Computed values

formula & space group & system & measured & theory & remark & result \\
\hline
BiCdHSr & P4/nmm & - & - & rev-vdW-DF2 & - & median optical excitation energy 2.634 eV \\
hexagonal GaP & - & - & GaP (F-43m): volume 20.24 Å³/atom (diffraction) & HSE03 & - & volume per atom 20.5 Å³ per atom \\
HfTiCo2B6 & Amm2 & 1 + 1 superlattice & - & HSE06 & doubtful: it includes the strain energy of another functional's geometry & heat of formation -0.63 eV atom⁻¹ \\
TiMnCo4Sn2 & P4/nmm & 2 + 2 superlattice & - & PET-OMat-S (machine-learned potential) & - & heat of formation -0.25 eV atom⁻¹ \\
Ti2GaC & R3m & - & - & SevenNet-0 (machine-learned potential) & - & bulk modulus K 145 GPa \\
ordered Zn$_{0.5}$Cd$_{0.5}$Se & R3m & 1/1 superlattice & - & r2SCAN & - & bulk modulus K 57 GPa \\
MoAsP & Pca21 & 2 + 2 superlattice & - & r2SCAN & - & D$_{calc}$ 7.018 g/cm^3; avg. NN distance r$_{NN}$ 2.346 Å; length of lattice vector a 11.46 Å; unit-cell edge length b 6.480 Å; unit cell dimension c 5.144 Å; mean interatomic distance between arsenic and its 4 nearest neighbouring atoms 2.526 Å \\
ZrTiMo2Mg2C2 & P3m1 & 1 + 1 superlattice & - & LDA & - & electronic DOS in a window of about ±0.4 eV centered on the Fermi energy 0.705 states/eV per atom \\